DFT results

PBEsol predicts that Cr_P (q = 0) (6-fold site) in MgCr₆P₄ [P6̄m2, No. 187] (supercell size: 33 atoms) has a mean outward shift of the defect site's first shell of neighbours of 0.026 Å and a largest shift of a host atom of 0.061 Å. PET-MAD-S 1.6 (machine-learned potential) predicts that Ca_Mg (q = 0) (site 3 of 3) in CaMg₅Sc₄ [P4/mmm, No. 123] (40-atom simulation cell, with respect to the elemental phases) has a formation energy of 1.19 eV. LDA gives Sc2InN3 [I4/mmm] (remark: doubtful) a hole mass (harmonic mean over directions) of 0.370 m_e. r²SCAN gives Pb_Au in Nb₃Au₂ [I4/mmm, No. 139] (1 out of 10) a substitution energy of 1.11 eV. MS2 gives KAgCdS₂ [P2/c, No. 13] a theoretical widest gap near the Fermi level of 2.340 eV and a theoretical gap between filled and empty levels of 2.340 eV. In experiments on KAgCdS2 (alloy, P-3m1), the band gap is 1.92 eV (diffuse reflectance). PBEsol+DMFT predicts that MnRh₂In [Fm3̄m, No. 225] (remark: not the ground state) has a largest lasting moment of a d shell in the paramagnet of 4.025 μB and a largest instantaneous moment of a d shell of 4.123 μB. r²SCAN gives Hf_Lu in trigonal lutetium trihydride (1 out of 6) a theoretical gap between filled and empty levels of 0.000 eV. r²SCAN predicts that Nb substituting for Mo in Sr2MoAlO6 [Fm-3m] (1 in 4) has a density of states within about 0.4 eV of the Fermi level of 0.208 states/eV per atom, a spin polarisation near the Fermi level of 94.15 %, a net spin moment of the cell of 3 μB and a largest spin moment on one atom of 0.633 μB. PBEsol predicts that IrNi₆Cu₃Ag₂ [Immm, No. 71] has a volume of 12.0 Å³/atom. PBEsol predicts that C_F (2-fold site) in CaAg₅F₈ [I4̄, No. 82] (1 out of 16) has a density of states within about 0.4 eV of the Fermi level of 0.276 states/eV per atom. PBEsol gives the (001) surface of Fe3Pt2 [I4/mmm] (9.2 Å film) a density of states within about 0.2 eV of the Fermi level of 0.962 states/eV per atom, a spin polarisation near the Fermi level of -60.48 % and a largest spin moment on one atom of 2.966 μB. N12 predicts that VPt₁₂Zn₃ [P4/mmm, No. 123] has a formation energy of -0.39 eV/atom. PET-OMat-S (machine-learned potential) predicts that ZnVO₃ [P1̄, No. 2] has a shear modulus (Hill average) of 24.17 GPa, a Young's modulus (Hill average) of 64.78 GPa, a Poisson's ratio (Hill average) of 0.340, a longitudinal speed of sound in a polycrystal of 5.141 km/s, a transverse speed of sound in a polycrystal of 2.531 km/s and an elastic Debye temperature of 347.3 K. HSE06+D3(BJ) gives Si_Al (site 2 of 3) in ordered In₀.₂₅Al₀.₇₅Te [P6₃mc, No. 186] (1 out of 18) a theoretical gap between filled and empty levels of 0.000 eV. rev-vdW-DF2 gives the LiBeAs (112̄0) surface [P6₃mc, No. 186] (t_film = 7.7 Å) a theoretical smallest direct gap of 1.156 eV. HISS gives the (100) surface plane of Cu₂GeS₃ (copper germanium sulfide) [Cmc2₁, No. 36] (t_film = 11.0 Å) a theoretical smallest direct gap of 2.497 eV. Measurements on bulk Cu2GeS3 (Cc) find a band gap of 1.65 eV (powder, 295 K, quantum-efficiency edge). PBEsol gives the MgCu₂SiSSe₃ (010) surface [Cm, No. 8] (t_film = 4.0 Å) an ionization potential of 5.51 eV. vdW-DF-cx gives Re substituting for Mn in orthorhombic CsMnO4 [Pnma] (1 in 4) a theoretical widest gap near the Fermi level of 2.393 eV and a theoretical gap between filled and empty levels of 2.393 eV. r²SCAN predicts that a neutral Bi vacancy (6-fold site) in ScBi3O6 [P21/c] (40-atom cell, from the pure elements) has a formation energy of 3.23 eV. PBEsol gives Mo_Se (q = 0) (next to 2 Mo and 1 W) in a sheet of WMo₂Se₆ (supercell size: 27 atoms) (remark: doubtful) an ionization potential of 4.14 eV. SevenNet-0 (machine-learned potential) gives TiTaW [P3m1, No. 156] a bulk modulus of 200 GPa. SG4 gives the Hg₃STe₂ (100) surface [Cmc2₁, No. 36] (t_film = 13.4 Å) (remark: doubtful: it includes the strain energy of another functional's geometry) a surface energy of 0.12 J/m2. r²SCAN+D3(BJ) predicts that Ac2SiBr2 [P-3m1] has a volume of 36.4 Å³/atom. HSE06 predicts that Mo_Se (q = 0) (site 2 of 4) in TaW₂MoSe₈ [P6̄m2, No. 187] (36-atom simulation cell, with respect to the elemental phases) (remark: doubtful: it includes the strain energy of another functional's geometry) has a formation energy of 5.47 eV. PBEsol gives a thin (110)-oriented layer of Co₄Cu (thickness ≈ 12 Å, indexed as {210} in the underlying cubic cell) a lattice constant a of 3.496 Å, a lattice constant b of 7.775 Å, a mean distance to the nearest neighbour of 2.389 Å and a height between the outermost atoms of 10.64 Å. r²SCAN gives CsTaAsPO8 [Cm] a volume of 17.3 Å³/atom. DSH gives Tl substituting for Rb (site 1 of 2) in Rb3InI4 [Cmmm] (1 in 12) a theoretical widest gap near the Fermi level of 4.749 eV and a theoretical gap between filled and empty levels of 4.749 eV. PBEsol predicts that Bi_Pd (q = 0) (site 2 of 5) in ZrPd₁₄Bi [P4/mmm, No. 123] (32-atom simulation cell, with respect to the elemental phases) has a formation energy of -1.00 eV. TPSSh gives Tl_K (q = 0) in K₂TlCl₃ [Immm, No. 71] (supercell size: 30 atoms) a theoretical widest gap near the Fermi level of 4.696 eV and a theoretical gap between filled and empty levels of 4.696 eV. PBEsol predicts that Mg₂Hf₂Ti [I4/mmm, No. 139] has a density of states within about 0.2 eV of the Fermi level of 0.710 states/eV per atom, a shear modulus (Hill average) of 42.65 GPa, a Young's modulus (Hill average) of 106.8 GPa, an elastic constant C11 of 161.6 GPa, an elastic constant C12 of 18.50 GPa and an elastic constant C13 of 47.33 GPa. SG4 gives Pt substituting for Pd in RhPd2Cu9 [P4/mmm] (1 in 8) (remark: doubtful: it includes the strain energy of another functional's geometry) a substitution energy of -0.15 eV. PBEsol predicts that a thin (100)-oriented layer of CoZnSn (ca. 10 Å thick, in the ordered crystal's own setting, outermost Co sites occupied by Cu) has a mean distance to the nearest neighbour of 2.474 Å, a height between the outermost atoms of 8.771 Å and a distance from a replaced site to the nearest atom of the rest of the film of 2.492 Å.